Calculated properties

Hf₂Zr₃TaN₆ (#156) by PET-MAD-S 1.6 (machine-learned potential) -> shear modulus (Hill average) 175.4 GPa, Young's modulus (Hill average) 417.6 GPa, elastic constant C11 470.0 GPa, elastic constant C12 101.7 GPa, elastic constant C13 91.68 GPa, elastic constant C33 515.9 GPa
cubic SrTiO3 (Pm-3m), V substituting for Ti, 25% V by LDA (remark: doubtful: the moment doesn't fit the electron count, so bands are partly filled on this k-mesh) -> net spin moment of the cell 0.719 μB, largest spin moment on one atom 0.497 μB
Al5GaN6 (P31m) by PBE -> mean electron effective mass 0.29 electron masses
InAlN2 (Pmc21), Cd substituting for In, under +0.8% of biaxial strain in the (001) plane (on the ordered crystal's own axes), 1 in 8 by PBE -> lattice constant a 3.348 Å, lattice constant b 5.863 Å, lattice constant c 5.421 Å, mean distance from the doped site to its 4 nearest neighbours 2.268 Å, change in volume per atom 0.413 %
dhcp Pd (#194), neutral point defect v_Pd (site 1 of 2), 36-atom cell by r2SCAN -> mean outward shift of the defect site's first shell of neighbours -0.046 Å, largest shift of a host atom 0.051 Å
wurtzite ZnO (P63mc), (10-10) surface, 11.4 Å film by optB88-vdW -> electron affinity 4.7 eV [expt.: electron affinity = 4.6 eV ((10-10) face)]
NiPtCo₂Al₈ (#89) by PBE -> density of states within about 0.4 eV of the Fermi level 0.505 states/eV per atom, energy of mixing from PtCoAl4 and NiCoAl4 in the I422 structure -1.527 meV/atom
Ga2TeSe (P3m1), sheet, 3 layers by PBE0@PBE (remark: doubtful) -> ionization potential 6.0 eV
NaLiNb₂O₆ (#146) by HSEsol -> calculated widest gap near the Fermi level 4.697 eV, calculated gap between filled and empty levels 4.697 eV
Si₃As₃N (#176), (0001) face, 5.7 Å film by r2SCAN -> mean distance to the nearest neighbour 2.061 Å, distance between the film's outermost nuclei 4.332 Å, shortest distance between two atoms 1.743 Å
hexagonal NiSe (P63/mmc), (10-10) surface, 6.3 Å film by PBE (remark: doubtful: it includes the strain energy of another functional's geometry) -> surface energy 0.3 J/m²
Zr5CuSn3 (P63/mcm), neutral Sn vacancy, 36-atom cell, from the pure elements by MACE-MPA-0 (machine-learned potential) -> formation energy 3.6 eV